First-principles data

Within PBEsol+D3(BJ), the (010) surface of indium aluminum phosphide (In<sub>2</sub>AlP<sub>3</sub>) (Cm) (12.2 Å thin film) is found to have an electron affinity of 4.23 eV.

The (100) surface of Ga<sub>5</sub>P<sub>3</sub>As<sub>2</sub> (C2) (8.7 Å thin film) was studied in HSE06@PBE, where its computed band gap equals 1.53 eV. As measured, bulk GaAs0.4P0.6 (alloy, F-43m) has a band gap of 2.1 eV (300 K).

Within HISS, the (11-20) surface of strontium magnesium phosphide (SrMg<sub>5</sub>P<sub>4</sub>) (P-3m1) (8.4 Å thin film) is found to have a computed smallest direct gap of 2.312 eV.

Within r2SCAN+D4, Br<sub>S</sub> in a sheet of GaSF (1-in-12 replacement) (remark: doubtful) is found to have a work function of 2.97 eV.